## Hg4Se3Te (space group #156)
PET-MAD-S 1.6 (machine-learned potential) results
formation energy: -0.24 eV per atom

## CsLiMnTe2 (space group #119), +1.6% equibiaxial strain in (001)
r2SCAN results
remark: not the ground state
lowest optical phonon at the zone centre (negative if imaginary): 47.63 cm⁻¹

## Ag2HgSiSe4 (space group #121), [110]–[001] shear strain: +2.25%
HSE06 results
computed band gap: 0.89 eV

## Sn2Si3C4Ge (space group #156), +1% axial strain along [11-20] at fixed cross-section
OFR2 results
density of states within about 0.2 eV of the Fermi level: 0.095 states/eV per atom

## SiGe3O8 (space group #3)
r2SCAN results
static dielectric constant: 12.6

## Cd3BeS2Te2 (space group #160)
PET-OMAD-S (machine-learned potential) results
volume: 26.2 Å³ per atom

## IrSbTe (space group #198)
ωB97X results
computed band gap: 5.32 eV

## Ba2GaSbO6 (space group #225)
HSE06 results
remark: doubtful: it includes the strain energy of another functional's geometry
formation energy: -2.28 eV per atom

## Ba2SrSO6 (space group #225)
LDA results
lowest optical phonon at the zone centre (negative if imaginary): 119.8 cm⁻¹

## Zn8S6TeSe (space group #6)
HSE06 results
formation energy: -0.89 eV per atom

## ReRhCoSi (space group #216)
HSE06 results
formation energy: -0.09 eV per atom

## GaAl2N2P (space group P3m1), -2.25% uniaxial strain along [11-20], other dimensions held
r2SCAN results
computed band gap: 0.00 eV

## LiCaCoH6 (space group #216), +2% biaxial strain in (110), no Poisson relaxation
PBE0 results
computed smallest direct gap: 5.237 eV

## BaPb2O3 (space group #74)
PBEsol results
formation energy: -1.64 eV per atom

## MgSiSb2 (space group I-42d)
HSE06 results
highest zone-centre vibration of the computed cell: 348.1 cm⁻¹

## BaGaSi (space group P4/nmm)
MACE-MPA-0 (machine-learned potential) results
highest zone-centre vibration of the computed cell: 228.4 cm⁻¹

## RbKZn2As2 (space group #164)
PBEsol results
formation energy: -0.43 eV per atom

## ZrTiBr8 (space group #3)
HSE06+D3 results
computed band gap: 3.10 eV

## Rb4MgP2 (space group R-3m)
HSE06 results
elastic constant C13: 6.82 GPa
elastic constant C33: 34.62 GPa
elastic constant C44: 4.50 GPa
Poisson's ratio (Hill average): 0.302
longitudinal speed of sound in a polycrystal: 3.089 km/s
transverse speed of sound in a polycrystal: 1.646 km/s

## CdSb2 (space group #98), -1.5% equibiaxial strain in (110)
r2SCAN results
volume: 31.4 Å³ per atom

## Ti2Te (space group #194)
r2SCAN results
density of states within about 0.2 eV of the Fermi level: 0.717 states/eV per atom

## Cd2Hg2SeTe3 (space group Pmm2)
PET-OMat-S (machine-learned potential) results
shear modulus (Hill average): 13.55 GPa
Young's modulus (Hill average): 36.06 GPa
Poisson's ratio (Hill average): 0.331
longitudinal speed of sound in a polycrystal: 2.880 km/s
transverse speed of sound in a polycrystal: 1.450 km/s
elastic Debye temperature: 147.9 K

## MgZnSe2 (space group #160), -3.6% biaxial strain in (0001), no Poisson relaxation
HSE06 results
computed smallest direct gap: 2.996 eV

## TiRh3 (space group #221), -1.5% uniaxial strain parallel to [111]
PET-MAD-S 1.6 (machine-learned potential) results
volume: 13.9 Å³ per atom
measured: unstrained TiRh3 (Pm-3m): volume 13.96 Å³/atom (diffraction)

## Na3P (space group #191)
HSE06 results
remark: doubtful: it includes the strain energy of another functional's geometry
formation energy: -0.32 eV per atom
measured: Na3P (Na3As type, P63/mmc): formation enthalpy -32 kcal/mol

## WMoPt2 (space group Pmmm)
optB88-vdW results
formation energy: -0.22 eV per atom

## cubic SiB6
r2SCAN results
remark: without LO-TO splitting
highest zone-center phonon: 1310 cm⁻¹

## YFe2Ga2C (space group P4/mmm), -3% biaxial strain in the (001) plane
optB88-vdW results
computed band gap: 0.00 eV

## AgCu2AsSe4 (space group #31)
r2SCAN results
formation energy: -0.17 eV per atom

## RbNaAuSb (space group #40)
PET-OMAD-S (machine-learned potential) results
bulk modulus: 19 GPa

## MoSSe (space group #8), +1.5% equibiaxial strain in (100)
HISS+SOC results
computed band gap: 1.11 eV
measured: MoSSe (P3m1): optical gap 1.68 eV (film, 1 layer, photoluminescence)

## Ti3Zn2Ga (space group #164)
r2SCAN results
resistivity times mean free path, ρλ (along c): 14.16 10⁻¹⁶ Ω m²